Q: What does PBE give for WGeSi (space group Amm2, orthorhombic)?
A: The volume is 15 Å³/atom.

In the lab, BiFeO3 (R3c) shows a volume of 12.48 Å³/atom (diffraction).
Q: What does PBEsol give for super-tetragonal bismuth ferrite (remark: not the ground state)?
A: The volume is 13 Å³/atom.

Task: estimate the PBE result for Hf2TiN3 (space group I4/mmm, tetragonal).
Answer: volume 11 Å³/atom

Task: estimate the r2SCAN result for HgZnSeTe (space group P3m1, trigonal).
Answer: volume 29 Å³/atom

Q: What does PBEsol give for BaSrHfZrO6 (space group Pmmm, orthorhombic)?
A: The volume is 14 Å³/atom.

When Sb2Te3 (R-3m) is measured, the volume is 31.24 Å³/atom (diffraction).
Task: estimate the PBE+D3(BJ) result for antimony telluride (space group Pnma, orthorhombic).
Answer: volume 32 Å³/atom

Q: What does PBE+D3(BJ) give for HfZr3Se8 (space group P-3m1) (+1.5% biaxial strain in the (0001) plane)?
A: The volume is 25 Å³/atom.

Measurements on unstrained CsPbBr3 (Pm-3m) find a volume of 40.45 Å³/atom (diffraction).
Q: What does MACE-MPA-0 (machine-learned potential) give for cubic perovskite cesium lead bromide (ε_[111] = +0.8%, uniaxial)?
A: The volume is 44 Å³/atom.

Q: What does PBE give for YScAlN3 (space group Imm2, orthorhombic)?
A: The volume is 12 Å³/atom.

Q: What does PET-OMat-S (machine-learned potential) give for Ga7AlAs8 (space group P-4m2, tetragonal)?
A: The volume is 24 Å³/atom.

Task: estimate the PBEsol result for Ag5Cl3I2 (space group Immm) (+1% biaxial strain in the (001) plane).
Answer: volume 23 Å³/atom

Task: estimate the SevenNet-l3i5 (machine-learned potential) result for Ge3Si (space group P63mc).
Answer: volume 23 Å³/atom

Task: estimate the PBE result for WMo7N8 (space group P2/m, monoclinic) (ε_[100] = +3%, uniaxial).
Answer: volume 10 Å³/atom

Task: estimate the PBEsol result for Hf3Ta3BC5 (space group Cm) (+1.6% biaxial strain in the (001) plane).
Answer: volume 12 Å³/atom

Task: estimate the PET-OMAD-S (machine-learned potential) result for W3MoO12 (space group P4, tetragonal) (-1% (001) biaxial strain).
Answer: volume 13 Å³/atom

Measurements on unstrained HfSiO4 (I41/amd) find a volume of 10.73 Å³/atom (diffraction).
Q: What does MACE-MPA-0 (machine-learned potential) give for hafnium silicate (space group Fmmm, orthorhombic) (+2.4% (100) biaxial strain)?
A: The volume is 24 Å³/atom.